DFT results

Calculations on NbAl4 (space group #129) (compare: mixture) with PBEsol yield a volume in PBEsol of 15.82 Å³ per atom and a formation energy in PBEsol of -0.312 eV per atom.

Calculations on KAl(SO4)2 (space group P-3m1) (compare: structure) with PBEsol yield a volume in PBEsol of 13.80 Å³ per atom and a formation energy in PBEsol of -1.952 eV per atom. Experiment gives KAl(SO4)2 (P321) a volume of 12.72 Å³/atom (diffraction).

Calculations on Bi2O3 (bismuth trioxide) (space group #45) (compare: structure) with PBEsol yield a volume in PBEsol of 17.35 Å³ per atom and a formation energy in PBEsol of -1.221 eV per atom. Measurements on Bi2O3 (P-421c) find a volume of 16.91 Å³/atom (diffraction). Measurements on Bi2O3 (α, P21/c) find a formation enthalpy of -571 kJ/mol (298 K).

Calculations on CsSrBr3 (cesium strontium bromide) (space group #62) (compare: mixture) with PBEsol yield a volume in PBEsol of 39.47 Å³ per atom and a formation energy in PBEsol of -2.018 eV per atom.

Calculations on CsInTe3 (space group P21/c) (compare: mixture) with PBEsol yield a volume in PBEsol of 40.50 Å³ per atom and a formation energy in PBEsol of -0.532 eV per atom.

With PBEsol, we obtain for Pd2AgGa (space group P4/mmm) (compare: mixture) a volume in PBEsol of 14.84 Å³ per atom and a formation energy in PBEsol of -0.462 eV per atom.

Calculations on LaRh3B2 (space group P6/mmm) (compare: mixture) with PBEsol yield a volume in PBEsol of 13.35 Å³ per atom and a formation energy in PBEsol of -0.699 eV per atom. As measured, it has a volume of 13.63 Å³/atom (diffraction).

Calculations on ordered Cs0.2Rb0.8F (space group #12) (compare: mixture) with PBEsol yield a volume in PBEsol of 25.24 Å³ per atom and a formation energy in PBEsol of -2.622 eV per atom.

With PBEsol, we obtain for WNiP (space group #189) (compare: mixture) a volume in PBEsol of 12.06 Å³ per atom and a formation energy in PBEsol of -0.458 eV per atom.

With PBEsol, we obtain for rock-salt niobium(IV) carbide (space group #225) (compare: mixture) a volume in PBEsol of 11.01 Å³ per atom and a formation energy in PBEsol of -0.619 eV per atom. When it is measured, the volume is 11.16 Å³/atom (diffraction) and the formation enthalpy is -141 kJ/mol.

With PBEsol, we obtain for Na3ThCl7 (space group #186) (compare: mixture) a volume in PBEsol of 25.34 Å³ per atom and a formation energy in PBEsol of -2.003 eV per atom.

With PBEsol, we obtain for LaAuGe (space group P63mc) (compare: elements) a volume in PBEsol of 22.96 Å³ per atom and a formation energy in PBEsol of -0.903 eV per atom. As measured, LaAuGe (P63mc) has a volume of 23.45 Å³/atom (diffraction).

With PBEsol, we obtain for Na2ZnCo2O5 (space group #12) (compare: mixture) a volume in PBEsol of 9.37 Å³ per atom and a formation energy in PBEsol of -1.350 eV per atom.

Calculations on Ba3MoO6 (space group P21/c) (compare: mixture) with PBEsol yield a volume in PBEsol of 16.47 Å³ per atom and a formation energy in PBEsol of -2.639 eV per atom.

Calculations on TaRhP (space group #62) (compare: mixture) with PBEsol yield a volume in PBEsol of 13.87 Å³ per atom and a formation energy in PBEsol of -0.894 eV per atom.

Calculations on NaNi2GeO6 (space group #12) (compare: mixture) with PBEsol yield a volume in PBEsol of 11.84 Å³ per atom, a formation energy in PBEsol of -1.283 eV per atom and a largest moment on an atom in PBEsol of 0.35 μB.

With PBEsol, we obtain for Cs3MnF5 (space group #123) (compare: mixture) a volume in PBEsol of 20.88 Å³ per atom, a formation energy in PBEsol of -2.582 eV per atom and a largest moment on an atom in PBEsol of 4.08 μB.

Calculations on marcasite LiO2 (space group Pnnm) (compare: mixture) with PBEsol yield a volume in PBEsol of 8.42 Å³ per atom, a formation energy in PBEsol of -0.978 eV per atom and a largest moment on an atom in PBEsol of 0.00 μB. When it is measured, the volume is 9.61 Å³/atom (diffraction).

Calculations on Al17Mo4S32 (space group #160) (compare: mixture) with PBEsol yield a volume in PBEsol of 17.94 Å³ per atom, a formation energy in PBEsol of -1.059 eV per atom and a largest moment on an atom in PBEsol of 0.14 μB.

With PBEsol, we obtain for CeNiAl (space group P-62m) (compare: mixture) a volume in PBEsol of 17.80 Å³ per atom and a formation energy in PBEsol of -0.525 eV per atom.

Calculations on Lu3Ni2TaO9 (space group #19) (compare: mixture) with PBEsol yield a volume in PBEsol of 10.98 Å³ per atom, a formation energy in PBEsol of -2.661 eV per atom and a largest moment on an atom in PBEsol of 1.40 μB.

With PBEsol, we obtain for MgZr2Ni2 (space group #127) (compare: mixture) a volume in PBEsol of 16.71 Å³ per atom and a formation energy in PBEsol of -0.388 eV per atom.

With PBEsol, we obtain for Ta7Ni7B2P5 (space group #38) (compare: mixture) a volume in PBEsol of 12.11 Å³ per atom and a formation energy in PBEsol of -0.793 eV per atom.

Calculations on hexagonal dipalladium silicide (compare: elements) with PBEsol yield a volume in PBEsol of 13.88 Å³ per atom and a formation energy in PBEsol of -0.764 eV per atom. Experimentally, it has a volume of 13.94 Å³/atom (diffraction) and a formation enthalpy of -240.2 kJ/mol.

Calculations on K4Ta3NbO12 (space group #166) (compare: mixture) with PBEsol yield a volume in PBEsol of 14.73 Å³ per atom and a formation energy in PBEsol of -2.657 eV per atom.

Calculations on YPtIn (space group #189) (compare: mixture) with PBEsol yield a volume in PBEsol of 21.11 Å³ per atom and a formation energy in PBEsol of -1.026 eV per atom.

With PBEsol, we obtain for NaBiGe2O6 (space group #146) (compare: mixture) a volume in PBEsol of 10.70 Å³ per atom and a formation energy in PBEsol of -1.573 eV per atom.

With PBEsol, we obtain for MoCoB (space group Pnma) (compare: mixture) a volume in PBEsol of 9.96 Å³ per atom and a formation energy in PBEsol of -0.513 eV per atom. Experiment gives it a volume of 10.26 Å³/atom (diffraction).

Calculations on CuFe3O6 (space group #146) (compare: mixture) with PBEsol yield a volume in PBEsol of 9.10 Å³ per atom, a formation energy in PBEsol of -1.150 eV per atom and a largest moment on an atom in PBEsol of 3.12 μB.

Calculations on MgCo2NiC (space group #123) (compare: mixture) with PBEsol yield a volume in PBEsol of 10.44 Å³ per atom, a formation energy in PBEsol of -0.136 eV per atom and a largest moment on an atom in PBEsol of 0.00 μB.

With PBEsol, we obtain for BaSr2As2 (space group #164) (compare: mixture) a volume in PBEsol of 34.96 Å³ per atom and a formation energy in PBEsol of -1.113 eV per atom.

Calculations on Ba2Fe(CN)6 (space group #147) (compare: mixture) with PBEsol yield a volume in PBEsol of 14.78 Å³ per atom and a formation energy in PBEsol of -0.344 eV per atom.